Computed values

Q: What does r2SCAN give for GaAl2InSb3As [Pm, No. 6]?
A: The average volume per atom is 29 Å^3/atom.

Q: What does MACE-MPA-0 (machine-learned potential) give for intermetallic InPtAu6 [I4/mmm, No. 139]?
A: The average volume per atom is 18 Å^3/atom.

Q: What does PBEsol give for intermetallic NbMo6 [R-3m, No. 166]?
A: The average volume per atom is 16 Å^3/atom.

Q: What does Stillinger-Weber (force field) give for Zn2CdTe3 [Cmc21]?
A: The average volume per atom is 30 Å^3/atom.

Experimentally, TiAg (P4/mmm) has a volume of 17.17 Å³/atom (diffraction).
Task: estimate the PBEsol result for TiAg [I41/amd].
Answer: average volume per atom 17 Å^3/atom

Q: What does PBEsol give for SiSn [P63mc]?
A: The average volume per atom is 27 Å^3/atom.

Task: estimate the EAM (force field) result for intermetallic Ag8Pb [I4/mmm, No. 139].
Answer: average volume per atom 19 Å^3/atom

Q: What does LDA give for intermetallic Ti3WAl2 [P4/mmm, No. 123]?
A: The average volume per atom is 15 Å^3/atom.

Experiment gives C4Cl6Ge2O4Ru (P21/c) at ambient pressure a volume of 22.58 Å³/atom (diffraction).
Task: estimate the rVV10 result for C4Cl6Ge2O4Ru [P21/c, No. 14] (at a pressure of 3 GPa).
Answer: average volume per atom 19 Å^3/atom

Q: What does TM give for the bismuth lead oxide Bi2Pb2O7 [Fd-3m, No. 227]?
A: The average volume per atom is 15 Å^3/atom.

Q: What does rev-vdW-DF2 give for YbOCl [R-3m] (-1% uniaxial strain along [11-20])?
A: The average volume per atom is 18 Å^3/atom.

Q: What does r2SCAN give for TiCu5As [P4/mmm]?
A: The average volume per atom is 14 Å^3/atom.

Task: estimate the PET-OMat-S (machine-learned potential) result for intermetallic WMo6 [C2/m, No. 12] ((001) biaxial strain, ε = +0.8%).
Answer: average volume per atom 16 Å^3/atom

Experiment gives K5AuP2 (P63/mmc) a volume of 32.18 Å³/atom (diffraction).
Q: What does PBEsol give for the potassium gold phosphide K5AuP2 [R-3m, No. 166]?
A: The average volume per atom is 29 Å^3/atom.

Task: estimate the MS-PBEl result for the indium aluminum selenide In2AlSe4 [P-42c, No. 112].
Answer: average volume per atom 30 Å^3/atom

Task: estimate the SevenNet-l3i5 (machine-learned potential) result for Ba2GeS3 [C2/c, No. 15].
Answer: average volume per atom 30 Å^3/atom